## trigonal Cd5MgS5Se [P31m], (10-10) slab, t_film = 6.2 Å
r2SCAN+D3(BJ)-ATM results
remark: doubtful: it includes the strain energy of another functional's geometry
surface energy: 0.55 J/m2

## cubic LuIn3 [Pm-3m], (111) slab, t_film = 10.3 Å
PBE+D3 results
remark: doubtful
density of states within about 0.2 eV of the Fermi level: 0.469 states/eV per atom

## trigonal Ge2P2Te [P-3m1], freestanding sheet, 1-layer
rSCAN results
remark: doubtful: it includes the strain energy of another functional's geometry
formation energy: 0.14 eV/atom

## tetragonal BaMn2P2 [I4/mmm]
DFT (PBEsol) results
magnetic moment: 0.54 μB/atom

## simple cubic Si
revPBE results
density of states within about 0.4 eV of the Fermi level: 0.470 states/eV per atom

## CdHgSeTe [R3m], (11-20) surface, 8.9 Å film
DFT (PBEsol) results
surface energy: 0.20 J/m2

## trigonal PbGeCSi [P3m1]
MACE-MPA-0 (machine-learned potential) results
bulk modulus: 66 GPa

## rhombohedral GaTe [R3m]
SCAN results
remark: doubtful: the gap is so narrow that the bands may be inverted
hole mass (harmonic mean over directions): 0.154 m_e
experiment: GaTe (C2/m): hole mass 0.6 m_e (single crystal, density-of-states mass from a fit to Hall data)